DFT results

According to DFT (LDA), ordered Zr$_{0.5}$Ti$_{0.5}$Si$_{2}$ in Amm2, #38 (biaxially strained by -1.2% in the (100) plane) has a V/N of 15 Å³/atom.
According to SevenNet-0 (machine-learned potential), ordered Ta$_{0.75}$Nb$_{0.25}$N in C2, #5 has a V/N of 11 Å³/atom.
At the PET-OMAD-S (machine-learned potential) level, rock-salt aluminum arsenide shows a V/N of 18 Å³/atom. In experiments on AlAs (F-43m), the volume is 22.67 Å³/atom (diffraction).
According to DFT (r2SCAN), hexagonal magnesium diboride has a V/N of 10 Å³/atom. When MgB2 (P6/mmm) is measured, the volume is 9.68 Å³/atom (diffraction).
According to DFT-PBEsol, TaVO$_{5}$ in P2$_{1}$/m, #11 (-2% strain applied along the [100] axis) has a V/N of 13 Å³/atom. When unstrained TaVO5 (Pnma) is measured, the volume is 16.19 Å³/atom (diffraction).
At the DFT-PBE level, MnNbP$_{2}$ in P-3m1, #164 shows a V/N of 14 Å³/atom.
At the PET-MAD-S 1.6 (machine-learned potential) level, TaVN$_{2}$ in P3m1, #156 shows a V/N of 12 Å³/atom.
According to PET-OMat-S (machine-learned potential), InAl$_{3}$AsSb$_{3}$ in Cm, #8 has a V/N of 30 Å³/atom.
At the DFT-PBE level, RuBC in P-6m2, #187 (remark: not the ground state) shows a V/N of 9 Å³/atom.
According to DFT-PBEsol, SrGaGeH in P3m1, #156 (biaxially strained by -2% in the (10-10) plane) has a V/N of 19 Å³/atom.
At the DFT (LDA) level, ordered Cd$_{0.5}$Hg$_{0.5}$Se in R3m, #160 shows a V/N of 28 Å³/atom.
At the MACE-MPA-0 (machine-learned potential) level, ordered Cd$_{0.5}$Zn$_{0.5}$Se in P-4m2, #115 (biaxially strained by +2% in the (001) plane) shows a V/N of 27 Å³/atom.
According to DFT-PBEsol, FeCoNi$_{2}$ in Pmma, #51 (biaxially strained by +1.6% in the (001) plane) has a V/N of 11 Å³/atom.
According to DFT-PBE, WO3 in P4/nmm (-1% biaxial strain in the (001) plane) has a V/N of 14 Å³/atom. In experiments on unstrained WO3 (P4/nmm), the volume is 13.83 Å³/atom (diffraction).
According to DFT (LDA), Li$_{5}$ZrNAs$_{2}$ in P4/mmm, #123 has a V/N of 15 Å³/atom.
According to SevenNet-l3i5 (machine-learned potential), ReTaAs3 in Cm (+1% biaxial strain in the (100) plane) has a V/N of 18 Å³/atom.
At the DFT-PBE level, NbMnB in P-62m, #189 shows a V/N of 11 Å³/atom.
According to SevenNet-0 (machine-learned potential), TiZr$_{2}$Al in R-3m, #166 (-1.6% strain applied along the [11-20] axis) has a V/N of 20 Å³/atom.
According to DFT-PBE, zinc metaphosphate in C2/c, #15 has a V/N of 12 Å³/atom. As measured, it has a volume of 11.31 Å³/atom (diffraction).
At the DFT-PBE level, AgBiV4O12 in P-1 shows a V/N of 16 Å³/atom.
At the DFT (r2SCAN) level, PtNi3GeSi3 in Pm shows a V/N of 13 Å³/atom.
At the PET-MAD-S 1.6 (machine-learned potential) level, CsAu3O2 in P-3m1 (remark: doubtful: it relaxed to a cell whose proportions differ from the given one's by over 8%) shows a V/N of 25 Å³/atom.
At the PBE+D4 level, ordered Na$_{0.5}$Li$_{0.5}$C in Imm2, #44 shows a V/N of 15 Å³/atom.
At the vdW-DF-cx level, TiIr$_{3}$Si$_{3}$Ge in Pm, #6 shows a V/N of 15 Å³/atom.